Simulation summary

## MoWS2Te2 (P-6m2), +0.75% biaxial strain in the (0001) plane
PBE+D3(BJ) results
remark: without LO-TO splitting
highest-frequency Γ mode without LO–TO splitting: 403 1/cm

## Y2ScBN4 (Cm, #8)
DFT (PBEsol) results
remark: without LO-TO splitting
highest-frequency Γ mode without LO–TO splitting: 1607 1/cm

## Sc2In2AlN5 (Cm, #8)
PET-OMat-S+D3(BJ) (machine-learned potential) results
remark: without LO-TO splitting
highest-frequency Γ mode without LO–TO splitting: 634 1/cm

## zinc-blende ZnS (F-43m)
DFT (PBE) results
remark: without LO-TO splitting
highest-frequency Γ mode without LO–TO splitting: 264 1/cm
measured: highest zone-centre phonon 277 cm⁻¹ (Raman scattering at room temperature)

## InGaSb2 (P3m1)
PET-OMAD-S (machine-learned potential) results
remark: without LO-TO splitting
highest-frequency Γ mode without LO–TO splitting: 202 1/cm

## Al2PAs (R3m)
DFT (PBEsol) results
remark: without LO-TO splitting
highest-frequency Γ mode without LO–TO splitting: 416 1/cm

## AgIn (P4/mmm)
DFT (PBE) results
remark: without LO-TO splitting
highest-frequency Γ mode without LO–TO splitting: 127 1/cm

## CdHg3Te4 (P-4m2), +4.5% shear strain between [100] and [001]
DFT (PBEsol) results
remark: without LO-TO splitting
highest-frequency Γ mode without LO–TO splitting: 146 1/cm

## Fe5Mn3Pt2 (R-3m, #166)
PET-OMat-S (machine-learned potential) results
remark: without LO-TO splitting
highest-frequency Γ mode without LO–TO splitting: 267 1/cm

## rutile VO2 (P42/mnm)
PET-OMat-S (machine-learned potential) results
remark: doubtful: it relaxed to a cell whose proportions differ from the given one's by over 8%; without LO-TO splitting
highest-frequency Γ mode without LO–TO splitting: 768 1/cm
measured: VO2 (low-temperature phase, P21/c): highest zone-centre phonon 710 cm⁻¹ (infrared-active, E perpendicular to a_m, infrared spectroscopy)

## VMoSi2 (Pmmm, #47)
PET-MAD-S 1.6 (machine-learned potential) results
remark: without LO-TO splitting
highest-frequency Γ mode without LO–TO splitting: 412 1/cm

## SnSb2Te4, 2D form, in-plane εxx = εyy = -1.2%
PET-OMAD-S (machine-learned potential) results
remark: without LO-TO splitting
highest-frequency Γ mode without LO–TO splitting: 167 1/cm

## Hg5Se4Te (I-4m2), -2% uniaxial strain along [001]
MACE-MPA-0 (machine-learned potential) results
remark: without LO-TO splitting
highest-frequency Γ mode without LO–TO splitting: 152 1/cm

## SiGe (P-3m1, #164), (0001) in-plane biaxial strain of +3%
Tersoff (force field) results
remark: without LO-TO splitting
highest-frequency Γ mode without LO–TO splitting: 465 1/cm
measured: Si0.5Ge0.5 (diamond-type random alloy, Fd-3m): highest zone-centre phonon 490 cm⁻¹ (film, 300 K, Raman scattering)

## CuInNF (P3m1, #156)
PET-MAD-S 1.6 (machine-learned potential) results
remark: without LO-TO splitting
highest-frequency Γ mode without LO–TO splitting: 573 1/cm

## In2Ga3As3P2 (R3m)
PET-OMat-S (machine-learned potential) results
remark: without LO-TO splitting
highest-frequency Γ mode without LO–TO splitting: 342 1/cm

## Sn4S7Se (Pm, #6)
PET-OMAD-S+D3(BJ) (machine-learned potential) results
remark: without LO-TO splitting
highest-frequency Γ mode without LO–TO splitting: 347 1/cm

## MoS2, 2D form, uniaxial ΔL/L0 = +1.5% along the in-plane direction orthogonal to a shortest lattice vector
REBO (force field) results
remark: without LO-TO splitting
highest-frequency Γ mode without LO–TO splitting: 501 1/cm

## GeSn2N4 (I-42d), at 16 GPa
DFT (PBE) results
remark: without LO-TO splitting
highest-frequency Γ mode without LO–TO splitting: 772 1/cm

## trigonal Se (P3221), -2.25% uniaxial strain along [11-20]
r2SCAN+rVV10 results
remark: doubtful: it relaxed to a cell whose proportions differ from the given one's by over 8%; without LO-TO splitting
highest-frequency Γ mode without LO–TO splitting: 229 1/cm
measured: unstrained Se (trigonal selenium, P3121): highest zone-centre phonon 237 cm⁻¹ (single crystal, A1, Raman)

## Cd4S3Te (R-3m)
DFT (PBEsol) results
remark: without LO-TO splitting
highest-frequency Γ mode without LO–TO splitting: 251 1/cm

## fluorite-type CoSi2 (Fm-3m), +1.6% biaxial strain in the (001) plane, other dimensions held
MACE-MPA-0 (machine-learned potential) results
remark: without LO-TO splitting
highest-frequency Γ mode without LO–TO splitting: 306 1/cm

## Al4Sb3As (P-43m, #215)
DFT (PBE) results
remark: without LO-TO splitting
highest-frequency Γ mode without LO–TO splitting: 342 1/cm

## Ca3ZnCu2O6 (P2/m, #10)
SevenNet-0 (machine-learned potential) results
remark: without LO-TO splitting
highest-frequency Γ mode without LO–TO splitting: 594 1/cm

## B1 MgO
DFT (PBEsol) results
remark: without LO-TO splitting
highest-frequency Γ mode without LO–TO splitting: 386 1/cm
measured: highest zone-centre phonon 396.5 cm⁻¹ (rocksalt, single crystal, 295 K, infrared reflectance)

## Na2Mn3P2Cl2 (C2/c, #15)
PET-OMat-S (machine-learned potential) results
remark: without LO-TO splitting
highest-frequency Γ mode without LO–TO splitting: 409 1/cm

## LaPd2Al3 (P6/mmm, #191)
DFT (PBEsol) results
remark: without LO-TO splitting
highest-frequency Γ mode without LO–TO splitting: 406 1/cm

## NiRu (P4/mmm, #123)
PET-OMat-S (machine-learned potential) results
remark: without LO-TO splitting
highest-frequency Γ mode without LO–TO splitting: 231 1/cm

## CeTi (R-3m, #166)
PET-OMat-S (machine-learned potential) results
remark: without LO-TO splitting
highest-frequency Γ mode without LO–TO splitting: 139 1/cm

## 1T-TiSe2 (P-3m1, #164), (0001) in-plane biaxial strain of -1%
DFT-LDA results
remark: without LO-TO splitting
highest-frequency Γ mode without LO–TO splitting: 313 1/cm

## RhCoAl2 (P4/mmm, #123), uniaxial [100] strain of +0.75%
RPBE results
remark: without LO-TO splitting
highest-frequency Γ mode without LO–TO splitting: 366 1/cm

## Bi2S3, 2D form, in-plane εxx = εyy = +1.2%
SevenNet-0 (machine-learned potential) results
remark: without LO-TO splitting
highest-frequency Γ mode without LO–TO splitting: 239 1/cm